[rev-vdW-DF2] tetragonal vanadyl molybdate (P4/n): m_spin(V) = 0.48 Bohr magnetons [expt.: ordered moment 0.41 μB (for V, 2 K, neutron powder diffraction)]
[r2SCAN meta-GGA] alpha-IrV (Cmmm): m_spin(V) = 0.31 Bohr magnetons
[RPBE] layered LiVO2 (R-3m): m_spin(V) = 1.31 Bohr magnetons
[RPBE] orthorhombic vanadium(III) oxychloride (Pmmn) (remark: it relaxed far from the starting structure): m_spin(V) = 1.54 Bohr magnetons [expt.: ordered moment 1.48 μB (orthorhombic, for V, 4 K)]
[revPBE+D3] MoPt2-type VPt2 (Immm): m_spin(V) = 0.00 Bohr magnetons
[SCAN] C15 HfV2 (Fd-3m): m_spin(V) = 0.96 Bohr magnetons
[optB86b-vdW] Ru2VSi (Fm-3m): m_spin(V) = 0.79 Bohr magnetons
[r2SCANh] lacunar spinel GaV4Se8 (F-43m): m_spin(V) = 1.80 Bohr magnetons
[BLYP] tetragonal SnVRh2 (I4/mmm): m_spin(V) = 1.36 Bohr magnetons
[r2SCANh] C15 ZrV2 (Fd-3m): m_spin(V) = 1.70 Bohr magnetons
[rev-vdW-DF2] cubic vanadium (Im-3m): m_spin(V) = 0.00 Bohr magnetons
[rev-vdW-DF2] D022 VAl3 (I4/mmm): m_spin(V) = 0.00 Bohr magnetons
[revPBE] monoclinic V2NaO4 (C2/c): m_spin(V) = 1.15 Bohr magnetons
[B3LYP] δ-vanadium nitride: m_spin(V) = 1.35 Bohr magnetons
[B3LYP] V5Si3 (I4/mcm): m_spin(V) = 0.00 Bohr magnetons
[r2SCAN+D4] orthorhombic Au2V (Cmcm): m_spin(V) = 2.19 Bohr magnetons
[rVV10] tetragonal V5Ge3 (I4/mcm): m_spin(V) = 0.00 Bohr magnetons
[vdW-DF3-opt2] CdI2-type vanadium(II) chloride (P-3m1): m_spin(V) = 2.25 Bohr magnetons
[vdW-DF2] calcite-type vanadium borate: m_spin(V) = 1.61 Bohr magnetons
[r2SCANh] GaV4S8 (F-43m): m_spin(V) = 1.63 Bohr magnetons [expt.: GaV4S8 (R3m): ordered moment 0.3 μB (for V, the larger of two sites' moments, at 1.5 K, by neutron diffraction, on a powder)]
[r2SCAN+D3] lacunar spinel V4AlS8 (F-43m): m_spin(V) = 1.15 Bohr magnetons
[r2SCAN+rVV10] orthorhombic Sr2V3O18Se5 (Pnma): m_spin(V) = 0.70 Bohr magnetons
[r2SCAN+rVV10] hexagonal V6BaO11 (P63/mmc): m_spin(V) = 1.36 Bohr magnetons
[BLYP] 1T-vanadium diselenide (remark: it relaxed far from the starting structure): m_spin(V) = 1.12 Bohr magnetons